DFT results

PBE+D3(BJ) predicts that CaCdI4 [C2/m] (remark: without LO-TO splitting) has a highest zone-center phonon frequency of 201 cm⁻¹.
rVV10 gives hexagonal palladium nickel silicide (PdNiSi) [P-62m, No. 189] a density of states within about 0.2 eV of the Fermi level of 0.244 states/eV per atom.
GGA-PBEsol predicts that rutile PbO2 (remark: without LO-TO splitting) has a highest zone-center phonon frequency of 624 cm⁻¹. In experiments on it, the highest zone-centre phonon is 653 cm⁻¹ (Raman).
GGA-PBEsol gives tetragonal lead zinc telluride (Pb2ZnTe3) [I4/mmm, No. 139] (remark: doubtful) a density of states within about 0.2 eV of the Fermi level of 0.082 states/eV per atom.
LDA (VWN) gives cubic sodium manganese hydride (NaMnH3) [Pm-3m, No. 221] ((111) in-plane biaxial strain of +1.5%) (remark: not the ground state; doubtful: it includes the strain energy of another functional's geometry) an energy relative to the unstrained cell of 5.127 meV/atom.
GGA-PBE predicts that L12 Ni3Cu (under 8 GPa) has a mean Fermi velocity of 2.710 10⁵ m/s and a largest spin moment on one atom of 0.509 μB.
GGA-PBEsol predicts that tetragonal gallium aluminum antimonide (GaAl2Sb3) [I-4m2, No. 119] has a volume of 29.1 Å³ per atom.
HSE06@PBE gives orthorhombic Hf2SnZrSi4O16 [Immm, No. 71] (-3.6% (001) biaxial strain, out-of-plane dimension fixed) a calculated band gap of 4.36 eV.
SevenNet-0 (machine-learned potential) predicts that cubic zinc telluride (ZnTe) [F-43m, No. 216] has a shear modulus (Hill average) of 15.70 GPa, a Young's modulus (Hill average) of 41.96 GPa, an elastic constant C11 of 55.94 GPa, an elastic constant C12 of 36.15 GPa, an elastic constant C44 of 21.40 GPa and a Poisson's ratio (Hill average) of 0.336. Experimentally, it has a shear modulus of 23 GPa (polycrystal, 298 K), a Young's modulus of 64 GPa (zincblende, isotropic polycrystal average), a C11 of 71.34 GPa (cubic, single crystal, 298 K, constant E), a C12 of 40.7 GPa (cubic), a C44 of 31.2 GPa (300 K) and a Poisson's ratio of 0.3.
GGA-PBEsol predicts that rhombohedral gallium scandium oxide (GaScO3) [R32, No. 155] has a static dielectric constant of 18.6.
GGA-PBE predicts that MgCuW2O8 [P2] has a mean distance from the Cu site to its 6 nearest neighbours of 2.110 Å.
WC gives tetragonal Mg2Ni intermetallic [I4/mcm, No. 140] (under 20 GPa) a density of states within about 0.4 eV of the Fermi level of 0.363 states/eV per atom.
revPBE gives RuPtAg2Al8 [C2] a density of states within about 0.4 eV of the Fermi level of 0.428 states/eV per atom.
GGA-PBE predicts that tetragonal hafnium zirconium niobium oxide (HfZrNb2O8) [P-4m2, No. 115] ((001) in-plane biaxial strain of +2%) has a strain normal to the (001) plane of -0.887 %.
MACE-MPA-0 (machine-learned potential) gives ZrOS [I-4m2] (remark: without LO-TO splitting) a highest zone-center phonon frequency of 486 cm⁻¹.
rev-vdW-DF2 gives hexagonal SiC [P-6m2, No. 187] (initial space group P-6m2) an elastic constant C33 of 31.21 GPa, an elastic constant C44 of 12.52 GPa and a Poisson's ratio (Hill average) of 0.232. As measured, SiC (α, P63mc) has a Poisson's ratio of 0.14 (ceramic, sintered).
MACE-MPA-0 (machine-learned potential) gives tetragonal FePtNi6 intermetallic [P4/mmm, No. 123] a shear modulus (Hill average) of 93.75 GPa, a Young's modulus (Hill average) of 245.1 GPa, an elastic constant C11 of 290.4 GPa, an elastic constant C12 of 176.6 GPa, an elastic constant C13 of 171.2 GPa and an elastic constant C33 of 288.7 GPa.
LDA gives rhombohedral rhenium iridium copper nitride (ReIrCu2N6) [R-3, No. 148] a density of states within about 0.2 eV of the Fermi level of 0.601 states/eV per atom.
GGA-PBEsol gives NbN [I41md] a density of 8.333 g/cm³, a mean distance to the nearest neighbour of 2.205 Å, a lattice constant a of 2.885 Å, a lattice constant c of 10.24 Å and a mean distance from the N site to its 6 nearest neighbours of 2.219 Å. When NbN (hexagonal) is measured, the density is 8.4 g/cm³.
GGA-PBEsol predicts that zinc-blende CdS (+2% uniaxial strain parallel to [001]) has a lowest optical phonon at the zone centre (negative if imaginary) of 231.2 cm⁻¹.
GGA-PBE gives rhombohedral NbNa2SbO6 [R-3, No. 148] a formation energy of -2.06 eV per atom.
optB88-vdW predicts that tetragonal Hg5Se4Te [I-4m2, No. 119] has a formation energy of -0.14 eV per atom.
PET-OMat-S (machine-learned potential) gives TaNb4N5 [P-6m2] (+1% biaxial strain in the (0001) plane) a volume of 11.3 Å³ per atom.
GGA-PBE predicts that wurtzite MnSe (remark: not the ground state) has a shear modulus (Hill average) of 13.08 GPa, a Young's modulus (Hill average) of 36.14 GPa, an elastic constant C11 of 69.09 GPa, an elastic constant C12 of 43.80 GPa, an elastic constant C13 of 39.27 GPa and an elastic constant C33 of 72.09 GPa.
rigid-ion Morse (force field) gives tetragonal barium titanium tin oxide (Ba2TiSnO6) [P4/mmm, No. 123] a lowest optical phonon at the zone centre (negative if imaginary) of 108.4 cm⁻¹.
GGA-PBE predicts that cubic copper chromium oxide (CuCr2O4) [Fd-3m, No. 227] has a lattice constant a of 8.371 Å, a density of 5.243 g/cm³, a mean distance to the nearest neighbour of 1.988 Å, a shortest distance from Cu to its first shell of neighbours of 2.014 Å and a longest distance from Cu to its first shell of neighbours of 2.014 Å. Experimentally, it has a = 8.35 Å (spinel). Experimentally, CuCr2O4 (phase not stated) has a density of 5.4 g/cm³ (tetragonal crystals).
vdW-DF gives TiTaNbC3 [P3m1] (remark: doubtful: it includes the strain energy of another functional's geometry) a formation energy of -0.82 eV per atom.
r²SCAN gives monoclinic SbNbO4 [P21/c, No. 14] a calculated smallest direct gap of 2.565 eV. As measured, SbNbO4 (Pna21) has a band gap of 3.12 eV (powder).
PET-OMat-S (machine-learned potential) gives cubic CuRbF3 a volume of 14.2 Å³ per atom.
PBE+U predicts that orthorhombic calcium iron oxide (Ca4Fe6O13) [Fmm2, No. 42] has a volume of 16.7 Å³ per atom.
GGA-PBEsol predicts that rhombohedral In3AlPSb3 [R3m, No. 160] (remark: doubtful: the gap is so narrow that the bands may be inverted) has a hole mass (harmonic mean over directions) of 0.479 m_e.
GGA-PBEsol predicts that HgZnS2 [P2] has a hole mass (harmonic mean over directions) of 0.761 m_e.